[r2SCAN+rVV10] MgHg2ZnSe4 (I-42m): computed direct band gap = 0.72 eV
[r2SCAN meta-GGA] CuGeSiP3 (Cc): computed band-gap energy = 0.30 eV
[HSE06 hybrid DFT] nickel orthovanadate (Ni3V2O8) (R-3m): largest atom-resolved magnetic moment = 1.71 μ_B, net magnetization = 0.00 T, energy advantage of parallel spin alignment over the best alternative arrangement = -2 meV per magnetic atom; vs experiment: Ni3V2O8 (Cmce): ordered moment 2.4 μB (single crystal, for Ni, 0.1 K, single-crystal neutron diffraction)
[r2SCAN meta-GGA] ZrTaSi2AsSe (P4/nmm): shear modulus of elasticity = 59 GPa, Young's modulus (Y) = 137 GPa